DFT results

B19 TiPd (Pmma), (100) surface, ending in TiPd over TiPd / DFT-r2SCAN / Ti magnetic moment (topmost sites, within atomic spheres) 1.01 μ_B
Sc3InS6 (No. 146), V_In center / r²SCAN with HSE06 band edges (remark: further charges may be stable) / transition level (+3/+1) above E_v 0.39 eV / transition level (+3/+1) below E_c 2.02 eV / transition level (+1/-3) above E_v 0.92 eV / transition level (+1/-3) below E_c 1.49 eV
PdGe2 (No. 225), (100) surface plane, terminated by a half-occupied layer of Pd, with 2 Ge beneath / DFT-r2SCAN / out-of-plane displacement of outer palladium atoms (positive away from the slab centre) -1.15 angstrom
L12 Fe3Ga / DFT-r2SCAN / m(Fe) 2.60 μ_B / m(Ga) -0.17 μ_B; vs lab value: Fe3Ga (Fm-3m): ordered moment = 1.7 μB (for Fe)
delafossite AgInO2 (R-3m), O vacancy / DFT-HSE06 (remark: further charges may be stable) / double donor level (+2/+1) above E_v 0.38 eV / double donor level (+2/+1) below E_c 1.24 eV / donor level (+1/0) above E_v 0.93 eV / donor level (+1/0) below E_c 0.69 eV
Na2RuO3 (C2/c), (111) surface, ending in O over O and Na3Ru, from the bulk band edges / DFT-r2SCAN / ionization energy 3.57 eV
ZrMn6Ge6 (P6/mmm), (0001) surface, ending in half a plane of Ge over Ge / DFT-r2SCAN / specific surface energy 1.62 J/m^2
LaRu2RhB2 (Cmmm), (110) surface, ending in half a plane of LaRu over B / DFT-r2SCAN / azimuthally averaged tensile surface stress 2.0 N/m
LaPdSiN (No. 129), (100) surface plane, LaPdSiN-terminated, with LaPdSiN beneath / DFT-r2SCAN / WF 2.97 eV
GaAs0.5P0.5 (No. 186), statistically disordered mixed crystal / DFT-r2SCAN / energy of mixing 5.9 meV/atom / interaction parameter Ω 0.047 eV per shared site / density 4.75 g/cm3 / unit-cell volume increase over the Vegard value -0.1 %
Fe2GeO4 (I41/a), (110) surface, ending in half a plane of Fe2O4 over Ge / r²SCAN+U / average surface energy 1.18 J/m^2 / energy separation of unfilled surface states below the conduction-band bottom 0.13 eV / azimuthally averaged mean surface stress (tensile > 0) 0.7 N/m
SrAgZn (No. 44), (110) surface plane, terminated by a half-occupied layer of Sr, with Ag beneath / DFT-r2SCAN / out-of-plane displacement of outer strontium atoms (positive away from the slab centre) -0.07 angstrom
La2O3, La migration by the vacancy mechanism, hexagonal, charge -3 / DFT-HSE06 (remark: not checked against measurements) / migration barrier for the shortest hop (3.77 Å) 1.73 eV
Rb2AgAs3Se6 (P21/c), Ag vacancy / r²SCAN+rVV10 with HSE06 band edges (remark: further charges may be stable) / acceptor level (0/-1) above E_v 0.58 eV / acceptor level (0/-1) below E_c 1.56 eV
SrV3O8 (No. 12) / r²SCAN+U / magnetization M 0.08 μB/atom
ordered BeSn0.5Ge0.5P2 (No. 82), (101) surface plane, terminated by a half-occupied layer of P, with Be beneath, from the bulk band edges / DFT-r2SCAN / E_vac − E_CBM 3.78 eV